Calculated properties

| compound | symmetry | case | method | result | observed |
|---|---|---|---|---|---|
| (BF3)(CF4)2(ClO2F) | P1, no. 1 | (201)-oriented surface | r²SCAN+rVV10 | surface energy γ 0.09 J m⁻² | - |
| BaGaSiH | R3m, no. 160 | - | HSE06+D3 | volume per atom 20.6 A^3/atom | BaGaSiH (P3m1): volume = 21.11 Å³/atom (diffraction) |
| LiScPt | Cmcm, no. 63 | (001)-oriented surface | r²SCAN+rVV10 | work function Φ 3.16 eV | - |
| brannerite-type MgV2O6 | C2/m, no. 12 | temperature: 300 | HSE06 | BTE-calculated κ_latt in the direction of easiest heat flow at 300 K (DFT-HSE06) 3.72 W/(m·K); Tr(κ_L)/3 of the isotope-pure crystal at 300 K from the phonon Boltzmann equation with HSE06 2.63 W/(m·K); four-phonon scattering fraction for heat-carrying phonons at 300 K (BTE, HSE06) 22.2 %; Λ_50 at 300 K (phonon BTE, HSE06) 2.5 nm; lattice contribution to the a-axis thermal conductivity at 300 K (HSE06 + BTE) 1.98 W/(m·K); HSE06 phonon thermal conductivity in the b direction at 300 K from Boltzmann transport theory 3.72 W/(m·K) | - |
| K2GdScS4 | P2/m, no. 10 | - | HSE06 | calculated min. direct gap 2.83 eV | - |
| BaIn2Te2 | R-3m | - | HSE06 | calculated energy band gap 0.96 eV | - |
| Sc2VC2N | P63/mmc | spin-orbit: if heavy | phonons alone in r²SCAN, at 300 K | phonon contribution to the electrical resistivity at 300 K 21.43 μΩ-cm; electron MFP at 300 K (r²SCAN, incl. SOC correction if any) 7.5 nm | - |
| Mg19Zn8N18 | R3m, no. 160 | - | r2SCAN | ρ_calc 3.74 g/cm³; energy above the convex hull of competing phases 21 meV/atom; E_coh per atom 3.58 eV/atom | - |
| Ag6Cd3Sb4Se9S3 | R3, no. 146 | - | r2SCAN | a-axis lattice thermal conductivity at 300 K (r2SCAN, phonon BTE) 0.40 W/(m·K); lattice thermal conductivity along the b axis at 300 K (BTE, r2SCAN) 0.40 W/(m·K); κ_L along c at 300 K (r2SCAN-BTE) 0.39 W/(m·K); mean free path above which phonons carry half of the heat at 300 K (Boltzmann transport, r²SCAN) 32.6 nm; average lattice thermal conductivity κ_L at 300 K without isotope scattering (Boltzmann transport equation, r2SCAN) 0.40 W/(m·K); four-phonon contribution to the total scattering rate of heat-carrying phonons at 300 K (BTE, r2SCAN) 32.2 % | - |
| HfTe5 | Cmcm, no. 63 | - | r²SCAN+D4 | ρ_calc 6.62 g/cm³; energy above the convex hull of competing phases -13 meV/atom; total DOS at the Fermi energy 0.03 per eV per atom | density = 6.858 g/cm³ (X-ray lattice constants) |
| SrGa2Si2As2 | R-3m, no. 166 | wavelength: 850, thickness: 1000, diameter: 20, bias: 1, gap: HSE06, bands: hse06 | AMSET (on HSE06's bands) | electron mobility in the photodiode 233.8 cm² V⁻¹ s⁻¹; hole drift mobility in the photodiode 739.1 cm² V⁻¹ s⁻¹ | - |
| ordered SiTe0.5S0.5 | P2_1, no. 4 | - | r²SCAN+rVV10 | volume per atom 25.7 A^3/atom | - |
| Ga2TiO5 | Pnma, no. 62 | - | HSE06 | calculated energy band gap 4.34 eV | - |
| GeSe | Cmc21 | (100) surface | r²SCAN+D4 | VBM depth below vacuum 4.89 eV | GeSe (orthorhombic layered, Pnma): ionisation energy = 5.12 eV ((100) face, UPS) |
| YMoB4 | Pbam | - | HSE06 | calculated min. direct gap 0.64 eV | band gap = 0.28 eV (resistivity vs temperature) |
| LiTaO2 | P6_3/mmc, no. 194 | - | r2SCAN | lattice thermal conductivity along the most conductive direction at 300 K (BTE, r2SCAN) 36.02 W/(m·K) | - |
| MgVO2 | R-3m, no. 166 | - | r²SCAN+U | G-modulus 121 GPa; modulus of elasticity 295 GPa | - |
| LiSc2Zn4Al | P4/mmm | - | PBEsol | bulk modulus B_0 78 GPa | - |
| B2O3 | P2_12_12_1, no. 19 | - | HSE06+D3 | calculated energy band gap 8.09 eV | B2O3 (amorphous): optical gap = 7.2 eV |
| Cs2ZnAlAs2I | I-4m2, no. 119 | - | r2SCAN | calculated energy band gap 0.71 eV | - |
| La3Sb2Te3 | I4/mmm, no. 139 | - | r²SCAN+rVV10 | net magnetization 0.00 Bohr magnetons per atom | - |
| As2Se2S | P2_1/c, no. 14 | - | r²SCAN+rVV10 | volume per atom 25.5 A^3/atom | - |
| Y5Ge13 | Cmme, no. 67 | wavelength: 633, thickness: 10 | r2SCAN | ⟨σ_abs⟩/V over the 400–700 nm band for a small sphere in H₂O 13.6 μm² per μm³; ⟨σ_abs⟩/V over the 700–1350 nm band for a small sphere in H₂O 3.9 μm² per μm³; mean imaginary relative permittivity ε″ due to interband transitions in the 800–2500 nm range 47.9 | - |
| Os15PdSi16 | R3 | - | r2SCAN | G-modulus 73 GPa; modulus of elasticity 195 GPa | - |